Computed values

Formula	Space group	System	Theory	Remark	Result	experiment
Ag2Tl	Cm, monoclinic	-	PBEsol	-	cell volume per atom 20 Å³ per atom	-
ZrS3 (zirconium trisulfide)	P21/m, monoclinic	-	r²SCAN+D3(BJ)	-	cell volume per atom 21 Å³ per atom	-
VMn3Sn2C2	P3m1, trigonal	lattice fixed to that of VMn3Ga2C2	PET-OMat-S (machine-learned potential)	without LO-TO splitting	top zone-centre optical mode 724 cm⁻¹	-
ScGaAl2N4	P3m1, trigonal	uniaxial strain ε = -1% along [0001]	PET-OMat-S (machine-learned potential)	-	directionally averaged lattice thermal conductivity κL at 300 K 68.78 W m⁻¹ K⁻¹; in-plane (⊥ c) lattice thermal conductivity at 300 K 86.54 W m⁻¹ K⁻¹; c-axis phonon thermal conductivity κph at T = 300 K 33.27 W m⁻¹ K⁻¹; isotopically pure lattice thermal conductivity κ_pure at 300 K, averaged over x, y and z 70.28 W m⁻¹ K⁻¹	-
VAl5	P6322, hexagonal	-	LDA	-	computed band-gap energy 0.0 eV	-
HfCoZn	Cmcm, orthorhombic	[100] axis strained by +1.5%, remaining dimensions unchanged	HSE06	-	wavenumber of the lowest-lying optical phonon at the Brillouin zone centre (negative if imaginary) 113.2 cm⁻¹	-
Rh3Ga2Al	P4/mmm, tetragonal	-	r2SCAN	-	wavenumber of the lowest-lying optical phonon at the Brillouin zone centre (negative if imaginary) 85.39 cm⁻¹	-
CaTiAu2Ge	I-4m2, tetragonal	-	HISS	-	cell volume per atom 20 Å³ per atom	-
GeC7	P-43m, cubic	-	r2SCAN	-	formation energy from the elements 0.7 eV per atom	-
Nb3VSe10	P1, triclinic	-	LDA	-	electronic density of states near the Fermi level (within about 0.4 eV) 0.539 states/eV per atom	-
SrWF6	P312	-	LDA	-	cell volume per atom 15 Å³ per atom	-
SrInGa	P3m1, trigonal	-	BEEF-vdW	-	cell volume per atom 30 Å³ per atom	-
CaO (quicklime)	-	biaxial ε∥ = -1%, (110) plane	rigid-ion Morse (force field)	-	cell volume per atom 13 Å³ per atom	unstrained CaO (Fm-3m): volume 13.95 Å³/atom (298 K, diffraction)
Cs3K2AgSb2	R-3m	-4.5% biaxial strain in the (0001) plane	r2SCAN	-	E_strain 23.45 meV/atom; mean in-plane stress σ∥ (positive = tensile) -2.178 GPa	-
AlInSi2O7	C2, monoclinic	-	HSE03	-	computed band-gap energy 5.1 eV	-
Ti2NiAg	Fm-3m, cubic	-	SCAN	doubtful: it includes the strain energy of another functional's geometry	formation energy from the elements 0.0 eV per atom	-
CsMg4P3	P4/mmm, tetragonal	-	r2SCAN	-	formation energy from the elements -0.8 eV per atom	-
NaLiCu2Br4	I222, orthorhombic	-	PBEsol	doubtful: it relaxed to a cell whose proportions differ from the given one's by over 8%	computed Eg (direct) 2.540 eV	-
Cu3UO4	I4/mmm	-	r2SCAN	doubtful; without LO-TO splitting	top zone-centre optical mode 485 cm⁻¹	-
Cs2HgPbS4	C2, monoclinic	-	r2SCAN	-	wavenumber of the lowest-lying optical phonon at the Brillouin zone centre (negative if imaginary) 32.88 cm⁻¹; mean high-frequency relative permittivity 5.161; static refractive index n(0) averaged over directions 2.272	-
Rb2MgI2Cl2	I4/mmm, tetragonal	-	LDA	-	mh* (harmonic average over directions) 0.997 m₀	-
Cu2SiS3	Imm2	on the lattice of Cu2GeS3	HSE06	-	computed Eg (direct) 1.082 eV	unstrained Cu2SiS3 (Cc): band gap 2.56 eV (powder)
Sr2Cd3O5	Cmmm, orthorhombic	-	PET-OMat-S (machine-learned potential)	-	cell volume per atom 17 Å³ per atom	-
Lu2Sn2O7 (lutetium stannate)	C2/m, monoclinic	-	SevenNet-l3i5 (machine-learned potential)	-	G_VRH 36.19 GPa; E_VRH 98.08 GPa; Poisson's ratio (Voigt–Reuss–Hill average) 0.355; longitudinal acoustic velocity (polycrystalline average) 4.909 km s⁻¹; transverse acoustic velocity vT in polycrystalline form 2.326 km s⁻¹; Debye temperature (elastic) 310.6 K	-